RbAu3Ge in R3m, no. 160
functional: HSE06
highest Γ-point phonon frequency of the simulation cell: 205.4 cm^-1

CoRh2In in Fm-3m
functional: r2SCAN
calculated density: 10.74 g/cc
average distance from each atom to its closest neighbor: 2.671 Å
unit-cell parameter a: 6.168 Å
⟨dNN⟩ (Co site, 8-fold coordination): 2.671 Å

SrCaNCl in R3m, no. 160
functional: r2SCAN
mean high-frequency relative permittivity: 4.313
long-wavelength index of refraction (isotropic average): 2.077

TiNiGe in F-43m, no. 216, constrained to the TiNiSn lattice
functional: LDA
largest atomic spin magnetic moment: 0.000 Bohr magnetons

wurtzite boron monophosphide
functional: GFN1-xTB (tight binding)
highest Γ-point phonon frequency of the simulation cell: 789.0 cm^-1

ordered V2Te0.5Se0.5 in Imma, no. 74
functional: optB88-vdW
remark: doubtful: it includes the strain energy of another functional's geometry
formation energy per atom: -0.3 eV atom⁻¹

ordered Ga0.25Al0.75N in P-4m2, no. 115
functional: HSE06
calculated band gap Eg: 4.5 eV
measured: Ga0.25Al0.75N (alloy, wurtzite, P63mc): band gap 5.25 eV (film, 300 K, deep-UV photoluminescence)

MgInNO in Pmc21, no. 26
functional: LDA
calculated direct gap Eg,dir: 0.585 eV

NaAgZnSiTe4 in I-4
functional: HSEsol
mean atomic volume: 30 Å³ per atom

MgZrCd in P4/nmm, no. 129
functional: r2SCAN+SOC
density of states N(E) averaged over approximately EF ± 0.2 eV: 0.552 states/eV per atom

NiSiO3 in R-3
functional: SCAN
magnetic moment: 0.4 μB per atom

cubic Laves phase LuIr2
functional: rMS-RPBEl
mean atomic volume: 17 Å³ per atom
measured: volume 17.18 Å³/atom (diffraction)

Fe2Pd3Au in P4/mmm, no. 123
functional: HSE06
density of states N(E) averaged over approximately EF ± 0.2 eV: 0.314 states/eV per atom
degree of spin polarisation around EF: -31.84 %
largest atomic spin magnetic moment: 3.544 Bohr magnetons

TiPt2Se5Te in Cm, no. 8, under an applied pressure of 6 GPa
functional: rVV10
density of states N(E) averaged over approximately EF ± 0.2 eV: 0.227 states/eV per atom

TiNbVW in F-43m, +0.75% biaxial strain in the (001) plane
functional: PET-OMAD-S (machine-learned potential)
lowest q = 0 optical phonon frequency ν_opt (minus sign if imaginary): 146.6 cm^-1

ZrTi2Ru3 in P4/mmm, no. 123
functional: PBEsol
lowest q = 0 optical phonon frequency ν_opt (minus sign if imaginary): 99.71 cm^-1